Calculated properties

zircon-type ytterbium vanadate; r2SCAN; volume: 12.7 Å³/atom [experiment: volume 12.87 Å³/atom (diffraction)]
Ba2SrTlO (P4/mmm); MS-PBEl; volume: 32.3 Å³/atom
PdAu2In (P3m1), -2.25% uniaxial strain along [11-20]; r2SCAN; volume: 18.2 Å³/atom
In7GaTe3Se5 (P3m1), at 1.5 GPa; PET-MAD-S 1.6+D3(BJ) (machine-learned potential); volume: 29.5 Å³/atom
LiNbO3-type ZnTiO3 (R3c); HSE06; volume: 10.3 Å³/atom
IrAlO4 (I4_1md), uniaxially strained by +2% along [110]; PBEsol; volume: 9.8 Å³/atom
CClN (I4mm); r2SCAN+rVV10; volume: 22.8 Å³/atom [experiment: CClN (Pmmn): volume 21.63 Å³/atom (diffraction)]
Ti2Co4Al3 (P-3m1); HSEsol; volume: 12.7 Å³/atom